At the r²SCAN level, N substituting for O (5-fold site) in Ca6TiO8 [Fm-3m] (6.25% N) (remark: doubtful: two programs disagree under PBEsol) shows a largest local spin magnetic moment μ_spin of 0.509 Bohr magnetons. At the OFR2 level, BiRu3O6 [R3, no. 146] shows a density of states within about 0.4 eV of the Fermi energy of 0.654 states/eV per atom. At the AM05 level, normal spinel NiAl2O4 (remark: doubtful: it includes the strain energy of another functional's geometry) shows an E_form of -2.3 eV/atom. In the lab, it shows a formation enthalpy of -1921 kJ/mol (298 K, Kubaschewski's thermochemical tables). At the LDA level, In substituting for Al in γ-TiAl [P4/mmm] (1 in 16) (remark: doubtful: it includes the strain energy of another functional's geometry) shows a substitutional energy of 0.4 eV. According to BEEF-vdW, LaPd4Hg [F-43m, no. 216] has an E_form of -0.6 eV/atom. At the HSE level, a germanium-on-phosphorus substitution (site 2 of 4) in InAl7P4As4 [Pm, no. 6] (1 in 16) (remark: doubtful: it includes the strain energy of another functional's geometry) shows a substitutional energy of 2.8 eV. At the optB88-vdW level, the Nb3Pd2(101) surface [I4/mmm, no. 139] (11.0 Å film) shows a workfunction of 4.5 eV. At the SevenNet-l3i5 (machine-learned potential) level, a copper-on-niobium substitution in L12 NbIr3 (1 in 8) shows a substitutional energy of 2.2 eV. According to HSE, CoOsF6 [R-3, no. 148] has a calculated energy band gap of 1.9 eV. According to HSE, SnLa2PbO6 [R3, no. 146] has a calculated energy band gap of 3.9 eV. According to LDA, neutral manganese on the platinum site (next to 1 Mn and 11 Pt) in MnPt8 [I4/mmm, no. 139] (27-atom cell) has a density of states within about 0.4 eV of the Fermi energy of 1.155 states/eV per atom, a spin polarisation of the electronic states near the Fermi level of 29.94 % and a largest local spin magnetic moment μ_spin of 3.553 Bohr magnetons. According to vdW-DF3-opt1, Nb substituting for Ti in TiNi2Cu [Pmmn] (1 in 8) (remark: doubtful: it includes the strain energy of another functional's geometry) has a substitutional energy of 0.6 eV. According to r²SCAN, Y8GeAs3Te3 [R-3m, no. 166] has a density of states within about 0.4 eV of the Fermi energy of 0.404 states/eV per atom. At the HSE06+D3(BJ) level, an antimony-on-tin substitution (site 2 of 2) in HfNbSn2S8 [P3m1, no. 156] (1 in 6) shows a density of states within about 0.4 eV of the Fermi energy of 0.208 states/eV per atom. At the MACE-MPA-0 (machine-learned potential) level, a nitrogen-on-carbon substitution in Sc4C2SSe [P-6m2, no. 187] (1 in 8) shows a substitutional energy of -2.3 eV. According to r2SCAN-L, CsRbCa2H6 [Fm-3m, no. 225] has a direction-averaged hole mass mh (harmonic mean) of 1.196 m_e and an excess enthalpy over a mechanical mixture of Pm-3m RbCaH3 and Pm-3m CsCaH3 of 1.275 meV/atom. According to HSE12s, a neutral Co-on-Pd antisite in Co3PdN [Pm-3m] (35-atom cell) (remark: doubtful: the cells may be in different spin or electronic states, so their differences needn't come from the stated change) has a cell spin magnetic moment of 45.29 Bohr magnetons and a largest local spin magnetic moment μ_spin of 2.202 Bohr magnetons. According to PET-MAD-S 1.6 (machine-learned potential), a neutral Ga interstitial in Ga3Al2N2P3 [I-4m2] (50-atom cell, from the pure elements) has an E_f of 2.3 eV. According to HSE, a silicon-on-gallium substitution (next to 1 Ga, 1 S and 2 Te) in a sheet of Ga2TeS (1 in 16) has a calculated maximum gap around the Fermi energy of 1.974 eV and a calculated electronic gap between occupied and empty levels of 0.000 eV. According to mBEEF, an arsenic-on-sulfur substitution (next to 1 Ag, 2 Cr and 1 Ti) in AgCrTiS4 [I212121, no. 24] (1 in 16) (remark: doubtful: it includes the strain energy of another functional's geometry) has a substitutional energy of 2.1 eV. At the BEEF-vdW level, a thin (11-20)-oriented layer of SrCaRhGa (about 11 Å thick (on the ordered crystal's own axes)) shows a workfunction of 3.2 eV. At the BEEF-vdW level, Hf3Rh2PdAl3 [P-62m, no. 189] (remark: doubtful: it includes the strain energy of another functional's geometry) shows an E_form of -0.8 eV/atom. According to PBEsol+SOC, the AlB2-type USi2(11-20) surface (4.0 Å film) has a workfunction of 4.1 eV. In the lab, USi2 (phase not stated) shows a work function of 3 eV (thermionic emission). According to GGA-PBEsol, MoCoNi2Si5 [I-4m2] has a C33 of 282.8 GPa, a C44 of 70.96 GPa, a Poisson's ratio (Voigt–Reuss–Hill average) of 0.326, a longitudinal wave velocity of the polycrystalline aggregate of 7.066 km/s, a polycrystalline transverse sound velocity of 3.591 km/s and a Debye temperature from elastic constants of 506.7 K.